DFT results

- RuCoCu<sub>4</sub>Al<sub>6</sub> [P2/m], at 6 GPa: PW91 computed energy band gap 0.00 eV
- Ti<sub>2</sub>S<sub>3</sub>Se [P3m1]: vdW-DF-cx computed energy band gap 0.00 eV
- lead dichloride [P4<sub>2</sub>/mnm], constrained to the CaCl<sub>2</sub> lattice: HSE06@PBE computed energy band gap 3.30 eV [measured: PbCl2 (Pnma): band gap = 4.86 eV (probably a direct gap, at an unstated temperature, from optical spectra, on microcrystals embedded in NaCl)]
- SbVC<sub>2</sub> [R3m]: LDA computed energy band gap 0.15 eV
- CsPbFBr<sub>2</sub> [P4/mmm], uniaxial strain ε = -0.75% along [110]: PBE0@PBE computed energy band gap 3.00 eV
- cubic perovskite CsCaCl3 [Pm-3m]: PBE+D3 computed energy band gap 5.42 eV
- SrPbZrTiO<sub>6</sub> [P4mm], uniaxial strain ε = -3% along [001]: GLLB-SC computed energy band gap 3.84 eV
- sodium tetrathiostannate [P-42<sub>1</sub>c], uniaxial strain ε = -2% along [110]: HSE06@PBE computed energy band gap 3.03 eV [measured: unstrained Na4SnS4 (tetragonal, second modification): band gap = 3.25 eV]
- NbCr<sub>2</sub>Si<sub>6</sub> [C222]: LDA computed energy band gap 0.00 eV
- ZrAgZnC<sub>2</sub> [I-4m2], at 3 GPa: r²SCAN computed energy band gap 0.00 eV
- CaSnO3 [R3m], at 4 GPa: LDA computed energy band gap 2.07 eV [measured: CaSnO3 (Pnma) at ambient pressure: optical gap = 4.44 eV (at an unstated temperature)]
- cesium strontium chloride [Cm], uniaxial strain ε = -0.75% along [100]: optB88-vdW (remark: doubtful) computed energy band gap 5.02 eV
- BaSrZrTiO<sub>6</sub> [Pmm2], uniaxial strain ε = -0.8% along [001]: HSE06 computed energy band gap 3.81 eV
- TaInSe2 [P-6m2], +4.5% shear strain between [0001] and [1-100]: PBE computed energy band gap 0.00 eV
- Al<sub>2</sub>CS [R3m], uniaxial strain ε = +1% along [1-100]: GW (G0W0 from PBEsol) computed energy band gap 1.69 eV
- Al4TeSeS2, sheet: B3LYP+D3(BJ)-ATM computed energy band gap 2.80 eV